{"compound": "BN", "space_group": "P-6m2", "experimental value": "BN (hexagonal (layered), P63/mmc): smallest direct gap = 6.42 eV (film, 300 K, photocurrent excitation spectroscopy)", "method": "GW (G₀W₀@PBE)", "theoretical smallest direct gap [eV]": 5.895}
{"compound": "Sc5Al3N8", "space_group": "Pmmm", "method": "PET-OMAD-S (machine-learned potential)", "volume [Å³ per atom]": 10.2}
{"compound": "tetragonal ordered Cd0.8Mg0.2S0.8Te0.2", "space_group": "I-4m2, No. 119", "method": "HSE", "theoretical smallest direct gap [eV]": 1.620}
{"compound": "cubic YGe3", "space_group": "Pm-3m, No. 221", "method": "HSE", "K0 [GPa]": 76}
{"compound": "orthorhombic NaYSeTe", "space_group": "I2_12_12_1, No. 24", "method": "MN12-SX", "theoretical energy band gap [eV]": 2.86}
{"compound": "rhombohedral SrLa2TiO6", "space_group": "R-3, No. 148", "method": "GGA-PBEsol", "remark": "doubtful", "CBM effective mass [m0]": 1.85}
{"compound": "HfSSe", "space_group": "P3m1", "method": "r2SCAN+D3(BJ)", "remark": "without LO-TO splitting", "highest Γ-point phonon frequency [cm-1]": 324}
{"compound": "trigonal Ba3SrTa2O9", "space_group": "P-3m1, No. 164", "system": "+1.2% (10-10) biaxial strain", "method": "HSE", "lowest zone-centre optic mode frequency (negative when imaginary) [cm-1]": -88.90}
{"compound": "Sn3Si4C3", "space_group": "R3m", "system": "+2% biaxial strain in the (0001) plane", "method": "r2SCAN+SOC", "mean in-plane stress (negative in compression) [GPa]": 3.554}
{"compound": "monoclinic ScSbSeTe2", "space_group": "C2/m, No. 12", "method": "PET-MAD-S 1.6+D3(BJ) (machine-learned potential)", "enthalpy of formation [eV per atom]": -0.95}
{"compound": "AlGaNb2O8", "space_group": "Cm", "method": "GGA-PBEsol", "volume [Å³ per atom]": 12.1}
{"compound": "orthorhombic MgYZn4", "space_group": "Immm, No. 71", "method": "MACE-MPA-0 (machine-learned potential)", "Hill-averaged shear modulus GH [GPa]": 31.07, "aggregate Young's modulus Y (VRH) [GPa]": 79.13, "polycrystalline Poisson's ratio ν (Hill average)": 0.273, "vL (polycrystal) [km s⁻¹]": 4.266, "polycrystalline transverse sound velocity [km s⁻¹]": 2.383, "Debye temperature (elastic) [K]": 296.2}
{"compound": "tetragonal SrPbP", "space_group": "P4/nmm, No. 129", "system": "at 4.5 GPa", "method": "PET-MAD-S 1.6 (machine-learned potential)", "remark": "without LO-TO splitting", "highest Γ-point phonon frequency [cm-1]": 347}
{"compound": "GeSi2", "space_group": "I-4m2", "system": "+1.2% uniaxial strain along [001]", "method": "r²SCAN", "average strain perpendicular to the loading direction [%]": -0.308}
{"compound": "tetragonal TaRh2Al", "space_group": "P4/mmm, No. 123", "method": "r²SCAN", "Debye temperature (elastic) [K]": 426.3}
{"compound": "Pd5Sn", "space_group": "C2/m", "system": "+3% biaxial strain in the (010) plane", "method": "GGA-PBEsol", "density of states within about 0.2 eV of the Fermi energy [states/eV per atom]": 0.739, "strain energy per atom [meV atom⁻¹]": 12.01, "mean in-plane stress (negative in compression) [GPa]": 3.672}